{"formula": "BGaP2", "sg": "P3m1, #156", "xc": "DFT (r2SCAN)", "mean electron mass [electron masses]": 0.31}
{"formula": "B2 CoFe", "sg": "Pm-3m", "xc": "DFT (r2SCAN)", "volume [Å³ per atom]": 11, "expt.": "volume 11.66 Å³/atom (diffraction)"}
{"formula": "BInSb2", "sg": "P-4m2, #115", "xc": "DFT (LDA)", "remark": "without LO-TO splitting", "top optical phonon [cm⁻¹]": 506}
{"formula": "B2CPd2Y", "sg": "I4/mmm, #139", "case": "on the lattice of YNi2B2C", "xc": "LAK", "density of states within about 0.2 eV of the Fermi level [states/eV per atom]": 0.344}
{"formula": "LaO3Y", "sg": "P3m1, #156", "xc": "DFT-PBE", "volume [Å³ per atom]": 15}
{"formula": "TiCo2Be", "sg": "Fm-3m", "xc": "DFT-PBE", "Poisson's ratio (Hill average)": 0.269, "longitudinal speed of sound in a polycrystal [km/s]": 7.064, "transverse speed of sound in a polycrystal [km/s]": 3.973, "elastic Debye temperature [K]": 593.6}
{"formula": "B2Mn", "sg": "P6/mmm, #191", "xc": "DFT-PBE", "remark": "not the ground state", "density [g/cm³]": 5.581, "mean distance to the nearest neighbour [Å]": 1.906, "lattice constant a [Å]": 2.988, "lattice constant c [Å]": 2.945, "mean distance from the Mn site to its 12 nearest neighbours [Å]": 2.268, "expt.": "density 5.3 g/cm³, a = 3.006, c = 3.037 Å (powder X-ray diffraction)"}
{"formula": "Ge4O16Si2SnZr", "sg": "Cm, #8", "case": "-1.6% uniaxial strain along [001]", "xc": "DFT-PBEsol", "mean electron mass [electron masses]": 0.32}